Simulation summary

compound  symmetry  case  lab value  functional  remark  result
La3Ga5SiO14  P3  -  -  r²SCAN  -  theoretical least direct gap 4.48 eV
C-type Ho2O3  -  -  band gap 5.3 eV  HSE  4f levels left out  theoretical least direct gap 5.55 eV; theoretical band gap with spin-orbit coupling 5.51 eV
VS  P63/mmc  -  -  HSE  -  theoretical least direct gap 2.76 eV
Sb2Se2S  R-3m  no spin  Sb2Se2S (alloy, Pnma): band gap 1.25 eV (nanostructure, optical absorption)  HSE06+D3  -  theoretical least direct gap 0.11 eV; density 5.81 g/cm³
tetragonal Sr2GaTaO6  #87  -  -  r2SCANh  -  theoretical least direct gap 5.50 eV; density 7.12 g/cm³; energy above competing phases -37 meV/atom
orthorhombic Li2SiO3  #36  -  density 2.48 g/cm³  PBE0  -  theoretical least direct gap 8.24 eV; density 2.54 g/cm³; energy above competing phases -38 meV/atom
defect chalcopyrite CdGa2S4  #82  -  smallest direct gap 3.44 eV (direct, optical absorption), density 4.03 g/cm³ (defect chalcopyrite)  HSE  -  theoretical least direct gap 3.27 eV; density 3.90 g/cm³; energy above competing phases -30 meV/atom
hexagonal LuInO3  #185  -  density 8.3 g/cm³  HSE  -  theoretical least direct gap 3.60 eV; density 8.27 g/cm³; energy above competing phases 25 meV/atom
orthorhombic ordered In0.5Ga0.5O  #61  -  -  HSE  -  theoretical least direct gap 1.39 eV
sulvanite-type Cu3VTe4  -  -  -  HSE  -  theoretical least direct gap 1.35 eV; theoretical band gap with spin-orbit coupling 1.05 eV
orthorhombic Nd3AlO6  #36  -  -  HSE  4f levels left out  theoretical least direct gap 5.82 eV; theoretical band gap with spin-orbit coupling 5.72 eV
rhombohedral PbSb2Te4  #166  -  -  HSE  -  theoretical least direct gap 0.42 eV
Sr2CaWO6  P21/c  -  band gap 3.6 eV (powder, diffuse reflectance), band gap 3.51 eV (double perovskite, powder, optical gap quoted from earlier work)  HSE  -  theoretical least direct gap 4.69 eV; theoretical band gap with spin-orbit coupling 4.60 eV
monoclinic NbSb3O8  #7  -  -  HSE  -  theoretical least direct gap 3.47 eV; theoretical band gap with spin-orbit coupling 3.10 eV
tetragonal ordered Hg0.25Cd0.75Te  #121  -  Hg0.25Cd0.75Te (alloy, F-43m): optical gap 1.03 eV (film, electrodeposited, annealed at 300 C, optical absorption)  HSE  -  theoretical least direct gap 1.08 eV; theoretical band gap with spin-orbit coupling 0.78 eV; density 6.16 g/cm³; energy above competing phases 4 meV/atom
ZnHPO4·H2O  P-1  -  -  HSE  -  theoretical least direct gap 6.51 eV